{"formula": "AlCdInN4Sn", "sg": "No. 82", "xc": "r²SCAN", "volume [Å³ per atom]": 14}
{"formula": "Cd6F24H16InN4NaRb4", "sg": "No. 2", "xc": "r²SCAN+rVV10", "volume [Å³ per atom]": 12}
{"formula": "BiO3Y3", "sg": "No. 12", "xc": "r²SCAN", "volume [Å³ per atom]": 19}
{"formula": "Hf2Te", "sg": "No. 12", "case": "without spin polarization", "xc": "r²SCAN", "volume [Å³ per atom]": 24}
{"formula": "ThMo6Se8", "sg": "R-3", "xc": "r²SCAN", "volume [Å³ per atom]": 21}
{"formula": "B16CaY7", "sg": "No. 191", "xc": "r²SCAN", "volume [Å³ per atom]": 12}
{"formula": "Ba2CeYTi2N6", "sg": "P21", "xc": "r²SCAN", "volume [Å³ per atom]": 17}
{"formula": "AlNd2Rh2", "sg": "No. 64", "xc": "r²SCAN", "volume [Å³ per atom]": 22}
{"formula": "S4Sc3", "sg": "No. 166", "xc": "r²SCAN+rVV10", "volume [Å³ per atom]": 20}
{"formula": "S8V5", "sg": "No. 12", "xc": "GGA-PBEsol", "volume [Å³ per atom]": 16}
{"formula": "CuK3S2", "sg": "No. 214", "xc": "r²SCAN", "volume [Å³ per atom]": 31}
{"formula": "F6NO2Sb", "sg": "No. 65", "xc": "r²SCAN+rVV10", "volume [Å³ per atom]": 13}
{"formula": "Cl4I2K2PbSn", "sg": "No. 14", "xc": "r²SCAN+rVV10", "volume [Å³ per atom]": 34}
{"formula": "C3SnTi2V2", "sg": "No. 194", "xc": "r²SCAN", "volume [Å³ per atom]": 12}
{"formula": "Zr2TaCN2", "sg": "I4/mmm", "xc": "r²SCAN", "volume [Å³ per atom]": 12}
{"formula": "Cr6FeMn5N12", "sg": "No. 65", "xc": "r²SCAN", "volume [Å³ per atom]": 9}
{"formula": "CdV2O5", "sg": "Cmcm", "xc": "r²SCAN", "volume [Å³ per atom]": 14}
{"formula": "CrW6Mo7Te28", "sg": "P-6", "xc": "r²SCAN+rVV10", "volume [Å³ per atom]": 26}
{"formula": "GaTe3", "sg": "No. 164", "xc": "r²SCAN+D4", "volume [Å³ per atom]": 32}
{"formula": "O2SbTl", "sg": "No. 15", "xc": "r²SCAN", "volume [Å³ per atom]": 21}
{"formula": "ordered Rh2Hg0.5Zn0.5Te", "sg": "No. 99", "xc": "r²SCAN", "volume [Å³ per atom]": 20}
{"formula": "Al2GaNb", "sg": "No. 119", "xc": "r²SCAN", "volume [Å³ per atom]": 16}
{"formula": "ordered Mg0.2Hg0.8S", "sg": "No. 119", "xc": "r²SCAN+rVV10", "volume [Å³ per atom]": 25}
{"formula": "AsCuSe", "sg": "No. 62", "xc": "r²SCAN+rVV10", "volume [Å³ per atom]": 21, "measured": "AsCuSe (Pbcn): volume 21.29 Å³/atom (diffraction)"}
{"formula": "N2O2S3", "sg": "No. 15", "xc": "r²SCAN+rVV10", "volume [Å³ per atom]": 17}
{"formula": "FeNi3P10Si2", "sg": "No. 2", "xc": "r²SCAN", "volume [Å³ per atom]": 15}
{"formula": "InAl4N5", "sg": "I-4", "xc": "r²SCAN", "volume [Å³ per atom]": 11}
{"formula": "BaO3Sn", "sg": "No. 194", "xc": "r²SCAN", "volume [Å³ per atom]": 14, "measured": "BaO3Sn (Pm-3m): volume 13.87 Å³/atom (diffraction)"}
{"formula": "Mn2Si3Ti3", "sg": "No. 193", "xc": "r²SCAN", "volume [Å³ per atom]": 14}
{"formula": "O8Si3Sr2", "sg": "No. 4", "xc": "HSE06", "volume [Å³ per atom]": 15}
{"formula": "Ba35PdO36", "sg": "Amm2", "xc": "r²SCAN", "volume [Å³ per atom]": 20}
{"formula": "Pb3Pd5", "sg": "No. 15", "xc": "r²SCAN", "volume [Å³ per atom]": 19}